{"compound": "tetragonal Al2Cu2Hf2NiRh", "space_group": "P-4m2", "method": "DFT-HSE06", "DOS within ~0.4 eV of EF [states/eV per atom]": 0.405}
{"compound": "tetragonal C3Ti2V(100) surface", "space_group": "I4/mmm", "system": "4.5 Å film", "method": "DFT-r2SCAN", "specific surface energy [J/m2]": 3.73}
{"compound": "CaAu2GaAl", "space_group": "P4/nmm", "system": "neutral Al vacancy, 30-atom cell", "method": "r2SCAN+D3(BJ)", "DOS within ~0.4 eV of EF [states/eV per atom]": 0.410}
{"compound": "trigonal Al2Ga2LaY", "space_group": "P-3m1", "method": "DFT (LDA)", "DOS within ~0.2 eV of EF [states/eV per atom]": 0.535}
{"compound": "RbPdCuF5", "space_group": "Imma", "system": "neutral Pd-on-Cu antisite, 32-atom cell, from the pure elements", "method": "DFT (LDA)", "remark": "doubtful: it includes the strain energy of another functional's geometry", "defect formation enthalpy ΔHf [eV]": 1.43}
{"compound": "1T-vanadium disulfide", "system": "C_{S} defect, 1 in 18", "method": "DFT (LDA)", "DOS within ~0.4 eV of EF [states/eV per atom]": 0.651, "total magnetic moment per cell [μ_B]": 0.000, "largest local magnetic moment (spin contribution) [μ_B]": 0.000}
{"compound": "orthorhombic La3Pd(100) surface", "space_group": "Pnma", "system": "3.6 Å film", "method": "DFT-r2SCAN", "mean nearest-neighbor separation [Å]": 2.822, "film thickness t from the outermost nuclear positions [Å]": 3.187, "min. internuclear distance [Å]": 2.621}
{"compound": "tetragonal Cu2PS4", "space_group": "I-42m", "method": "DFT-PBEsol", "DOS within ~0.2 eV of EF [states/eV per atom]": 0.858, "Hill-averaged shear modulus GH [GPa]": 16.41, "VRH-averaged elastic modulus E [GPa]": 44.10, "single-crystal elastic constant C11 [GPa]": 55.95, "single-crystal elastic constant C12 [GPa]": 33.42, "single-crystal elastic constant C13 [GPa]": 49.43}
{"compound": "monoclinic Br2TaTe2", "space_group": "C2/m", "system": "As_{Te} defect (4-fold site), 1 in 16", "method": "rVV10", "energy of substitution [eV]": 0.03}
{"compound": "rhombohedral Cu9HfMg2", "space_group": "R-3m", "system": "Li_{Cu} defect (site 1 of 3), 1 in 36", "method": "DFT-PBEsol", "DOS within ~0.4 eV of EF [states/eV per atom]": 0.495}
{"compound": "tetragonal strontium titanium oxide", "space_group": "I4/mcm", "system": "Sc_{Ti} defect, 1 in 8", "method": "DFT-PBEsol", "calculated max. energy gap near EF [eV]": 2.006, "calculated highest occupied to lowest unoccupied eigenvalue gap [eV]": 0.000, "measured": "undoped SrTiO3 (perovskite, I4/mcm): band gap 3.26 eV (single crystal, 3 K, optical absorption)"}
{"compound": "La2Ru3CoGa4", "space_group": "P-4m2", "system": "neutral La interstitial, 30-atom cell", "method": "DFT-r2SCAN", "remark": "doubtful: two programs disagree under PBEsol", "largest local magnetic moment (spin contribution) [μ_B]": 1.629}